Computed values

Within PBEsol, cadmium telluride (CdTe) (Cmc2$_1$) is found to have a mean atomic volume of 34.2 Å^3/atom. When CdTe (F-43m) is measured, the volume is 34.01 Å³/atom (diffraction). Cu$_2$SiO$_3$ (Cmc2$_1$) was studied in PBEsol, where its mean atomic volume equals 11.8 Å^3/atom. Within PET-OMAD-S (machine-learned potential), molybdenum phosphide (MoP) (P$\bar{6}$m2) is found to have a mean atomic volume of 14.1 Å^3/atom. As measured, it has a volume of 14.35 Å³/atom (diffraction). Within PET-OMat-S (machine-learned potential), niobium (Nb) (at 15 GPa) is found to have a mean atomic volume of 17.0 Å^3/atom. When Nb (Im-3m) at ambient pressure is measured, the volume is 18.56 Å³/atom (diffraction). TiTaC (P3m1) was studied in revPBE, where its mean atomic volume equals 13.7 Å^3/atom. AuCu3-type ScGa$_3$ (-0.75% biaxial strain in the (111) plane) was studied in PBE, where its mean atomic volume equals 17.4 Å^3/atom. In experiments on unstrained ScGa3 (Pm-3m), the volume is 17.17 Å³/atom (diffraction). Within vdW-DF-cx, half-Heusler ScNiSb (F$\bar{4}$3m) (+0.75% biaxial strain in the (001) plane) is found to have a mean atomic volume of 18.8 Å^3/atom. PbCdSe$_2$ (R$\bar{3}$m) was studied in PBE, where its mean atomic volume equals 26.6 Å^3/atom. Within PET-MAD-S 1.6 (machine-learned potential), gallium antimonide (GaSb) (-1% biaxial strain in the (110) plane) is found to have a mean atomic volume of 28.5 Å^3/atom. roquesite (copper indium sulfide) was studied in AM05, where its mean atomic volume equals 21.2 Å^3/atom. Experiment gives CuInS2 (I-42d) a volume of 21.22 Å³/atom (diffraction). aluminum arsenide (AlAs) (+1.6% uniaxial strain along [001]) was studied in PBE+D3, where its mean atomic volume equals 23.2 Å^3/atom. Experimentally, unstrained AlAs (F-43m) has a volume of 22.67 Å³/atom (diffraction). Within PBE, MoRu$_2$Al (P4/mmm) is found to have a mean atomic volume of 14.3 Å^3/atom. Within r2SCAN, hcp cadmium (-1.5% biaxial strain in the (10-10) plane) is found to have a mean atomic volume of 21.3 Å^3/atom. In experiments on unstrained Cd (P63/mmc), the volume is 21.59 Å³/atom (diffraction). RuCoNiAl3 (P4mm) was studied in PBE, where its mean atomic volume equals 12.5 Å^3/atom. AlWMoNi (F$\bar{4}$3m) was studied in LDA, where its mean atomic volume equals 13.7 Å^3/atom. ordered In$_{0.25}$Al$_{0.75}$P (P$\bar{4}$3m) was studied in WC, where its mean atomic volume equals 21.9 Å^3/atom. zinc-blende aluminum phosphide was studied in r2SCAN, where its mean atomic volume equals 20.5 Å^3/atom. tantalum phosphide (TaP) (I4$_1$md) (at 4 GPa) was studied in PET-OMAD-S (machine-learned potential), where its mean atomic volume equals 15.2 Å^3/atom. Within SevenNet-0 (machine-learned potential), Au2Bi (Fd-3m) is found to have a mean atomic volume of 22.2 Å^3/atom. In experiments on it, the volume is 20.87 Å³/atom (diffraction). Within PBE, B1 lanthanum monotelluride (at 3 GPa) is found to have a mean atomic volume of 32.5 Å^3/atom. When LaTe (Fm-3m) at ambient pressure is measured, the volume is 33.22 Å³/atom (diffraction). MgAgAs-type ScAuSn (at 0.5 GPa) was studied in r2SCAN, where its mean atomic volume equals 22.4 Å^3/atom. When ScAuSn (F-43m) at ambient pressure is measured, the volume is 22.04 Å³/atom (diffraction). Within LDA, rock-salt ScN (Fm-3m) is found to have a mean atomic volume of 10.8 Å^3/atom. When it is measured, the volume is 10.94 Å³/atom (diffraction). rock-salt rubidium bromide (Fm$\bar{3}$m) was studied in PBEsol, where its mean atomic volume equals 40.0 Å^3/atom. As measured, it has a volume of 40.65 Å³/atom (diffraction). ordered Mg$_{0.5}$Zn$_{0.5}$Se (P6$_3$mc) was studied in PET-OMAD-S+D3(BJ) (machine-learned potential), where its mean atomic volume equals 23.4 Å^3/atom. alpha-diplatinum silicide (-0.5% biaxial strain in the (001) plane) was studied in MACE-MPA-0 (machine-learned potential), where its mean atomic volume equals 15.6 Å^3/atom. In experiments on unstrained Pt2Si (I4/mmm), the volume is 15.49 Å³/atom (diffraction). AgAl (P$\bar{3}$m1) was studied in PBEsol, where its mean atomic volume equals 16.3 Å^3/atom. When AgAl (R-3m) is measured, the volume is 17.18 Å³/atom (diffraction). ZnCdTe2 (P-4m2) was studied in PET-OMAD-S (machine-learned potential), where its mean atomic volume equals 31.0 Å^3/atom. V$_3$Cr (Fm$\bar{3}$m) was studied in SevenNet-l3i5 (machine-learned potential), where its mean atomic volume equals 12.9 Å^3/atom. Within PBEsol, zinc-blende cadmium sulphide (+2% biaxial strain in the (111) plane) is found to have a mean atomic volume of 25.4 Å^3/atom. Experiment gives unstrained CdS (F-43m) a volume of 24.81 Å³/atom (diffraction). Within PBE, LaAl$_2$Ge$_2$ (P$\bar{3}$m1) (-1% uniaxial strain along [0001]) is found to have a mean atomic volume of 23.0 Å^3/atom. As measured, unstrained LaAl2Ge2 (P-3m1) has a volume of 22.43 Å³/atom (diffraction). ordered Ga$_{0.5}$In$_{0.5}$N (R3m) was studied in PET-OMAD-S (machine-learned potential), where its mean atomic volume equals 13.4 Å^3/atom. AlB$_2$N$_2$P (I$\bar{4}$m2) (-1.2% biaxial strain in the (001) plane) was studied in PBE, where its mean atomic volume equals 9.3 Å^3/atom.